Simulation summary

crystal & space group & case & theory & remark & result & experimental value \\
\hline
chalcopyrite MgSiN2 & I-42d & (110) surface, 9.8 Å film & PBE+D3(BJ) & - & CBM depth below vacuum 2.79 eV & - \\
WMoS3Se & No. 156 & - & PBE+D3(BJ) & - & unit cell dimension a 3.179 angstrom; unit-cell parameter c 24.53 angstrom & - \\
Mg2CdO3 & No. 164 & (10-10) surface, 8.1 Å thick layer & DFT-r2SCAN & - & surface energy σ 2.59 J m⁻² & - \\
AgIn & No. 156 & (11-20) surface, 9.4 Å thick layer & DFT (LDA) & doubtful: it includes the strain energy of another functional's geometry & surface energy σ 0.62 J m⁻² & - \\
CaSi2 & P4332 & neutral Ca vacancy, 24-atom cell & DFT-PBE & - & average outward breathing displacement of the defect's nearest neighbours -0.018 angstrom; max. displacement of host atoms 0.127 angstrom & - \\
CdHgSTe & No. 160 & neutral missing S atom, 28-atom cell, μi = μi(pure element) & PBE+D3(BJ) & doubtful: it includes the strain energy of another functional's geometry & defect formation enthalpy ΔHf 2.14 eV & - \\
Cd4Zn2SeSTe4 & No. 5 & - & PBE+D3+U & - & hole effective mass (harmonic mean over directions) 0.201 mₑ & - \\
NbS2 (niobium(IV) sulfide) & No. 136 & (100) surface, 6.0 Å thick layer & DFT (LDA) & - & workfunction 5.39 eV & - \\
InGaSe2 & No. 8 & sheet, 1-layer slab & r²SCAN+D3(BJ) & - & ⟨dNN⟩ 2.511 angstrom; thickness between the outermost atoms 3.278 angstrom; unit cell dimension a 3.876 angstrom; unit cell dimension b 10.49 angstrom & - \\
Li5CdAg6Sn4 & No. 42 & - & DFT-PBE & - & mean atomic volume 18.9 Å³ per atom & - \\
chalcopyrite AgGaSe2 & I-42d & (110) surface, 8.6 Å film & DFT-PBEsol & - & theoretical minimum direct band gap 1.492 eV & bulk AgGaSe2 (I-42d): band gap = 1.7 eV (optical absorption edge) \\
Sc2AlN3 & - & (10-10) film, about 8 Å thick ({211} on the underlying cubic axes), with Lu for the outermost Sc & DFT-HSE06 & - & E_vac − E_VBM 3.92 eV & - \\